First-principles data

According to r2SCAN+D3(BJ), Sc3PtGa5 (P-62m, #189) has a volume of 17 Å3/atom.
According to PBEsol, Y4HfZrZn6 (C2/m) has a volume of 20 Å3/atom.
According to PET-OMat-S+D3(BJ) (machine-learned potential), Al3GaSe2S2 (Pm, #6) has a volume of 23 Å3/atom.
At the r²SCAN level, Cs2NaAlH6 (Fm-3m, #225) shows a volume of 16 Å3/atom.
At the PBEsol level, wurtzite HgTe (P6_3mc, #186) shows a volume of 35 Å3/atom. In the lab, HgTe (F-43m) shows a volume of 33.85 Å³/atom (diffraction).
At the PET-OMat-S (machine-learned potential) level, InAl3P4 (I-42m, #121) shows a volume of 22 Å3/atom.
According to HISS, B2 CoGa (Pm-3m, #221) has a volume of 11 Å3/atom. Experiment gives CoGa (Pm-3m) a volume of 11.98 Å³/atom (diffraction).
At the r2SCAN-L level, TiMoRh3Co3 (P-4m2) shows a volume of 13 Å3/atom.
According to PBEsol, MgTi2Rh3 (P4/mmm, #123) has a volume of 15 Å3/atom.
At the PET-OMat-S (machine-learned potential) level, ScAlN2 (P3m1, #156) (at 5 GPa) shows a volume of 12 Å3/atom.
According to r2SCAN+rVV10, NbF2Cl2 (P2/c) (at 4.5 GPa) has a volume of 17 Å3/atom.
According to MACE-MPA-0 (machine-learned potential), Pb4Cd2Se5Te (P-3m1, #164) has a volume of 29 Å3/atom.
At the vdW-DF3-opt1 level, PbZn3Se2Te2 (Amm2) shows a volume of 28 Å3/atom.
At the PBEsol level, CsCl-type ZnMn shows a volume of 13 Å3/atom. When it is measured, the volume is 14.47 Å³/atom (diffraction).
At the r2SCAN+rVV10+SOC level, GaBiS3 (P2_1/m, #11) shows a volume of 24 Å3/atom.
According to PBEsol, GaB2Sb3 (Imm2, #44) has a volume of 21 Å3/atom.
At the SCAN level, VS (P-6m2, #187) shows a volume of 13 Å3/atom. Experimentally, VS (P63/mmc) has a volume of 14.21 Å³/atom (diffraction).
At the r2SCAN+D3(BJ)-ATM level, RaSnO3 (Pm-3m, #221) shows a volume of 15 Å3/atom.
At the r2SCAN+rVV10 level, BaIrSiO6 (P312, #149) (-2% uniaxial strain along [11-20]) shows a volume of 14 Å3/atom.
According to PBEsol, LuZr3N4 (Pm-3m, #221) has a volume of 12 Å3/atom.
At the LDA level, CsRbIn2O4 (I-4, #82) shows a volume of 19 Å3/atom.
At the SevenNet-0 (machine-learned potential) level, Sc3RuAl2 (P4/mmm, #123) shows a volume of 19 Å3/atom.
At the MACE-MPA-0 (machine-learned potential) level, TiAlO3 (R-3) (+0.5% biaxial strain in the (0001) plane) shows a volume of 10 Å3/atom.
At the PET-OMat-S (machine-learned potential) level, lonsdaleite Ge shows a volume of 24 Å3/atom. Experimentally, Ge (Fd-3m) has a volume of 22.64 Å³/atom (298 K, diffraction).
According to MACE-MPA-0 (machine-learned potential), Sr2Sb2O7 (Imma) has a volume of 14 Å3/atom.
According to LAK, AuSn2Sb (R-3m, #166) (+2% biaxial strain in the (0001) plane) has a volume of 29 Å3/atom.
According to r²SCAN, Cs2NaIrO6 (Fm-3m, #225) has a volume of 16 Å3/atom.
At the LDA level, AgGaS2 (P3m1, #156) shows a volume of 18 Å3/atom. Experiment gives AgGaS2 (I-42d) a volume of 21.30 Å³/atom (diffraction).
According to PBEsol+U, HfTiN2O (I4mm, #107) has a volume of 16 Å3/atom.
At the r2SCAN+SOC level, beta-ZrSi (Cmcm) (+1.2% uniaxial strain along [010]) shows a volume of 18 Å3/atom. Experimentally, unstrained ZrSi (Cmcm) has a volume of 17.49 Å³/atom (diffraction).
According to PET-MAD-S 1.6 (machine-learned potential), AgIn2PSe2 (I-4m2, #119) has a volume of 27 Å3/atom.
According to HSE12, CaZn5Te6 (P-31m, #162) has a volume of 25 Å3/atom.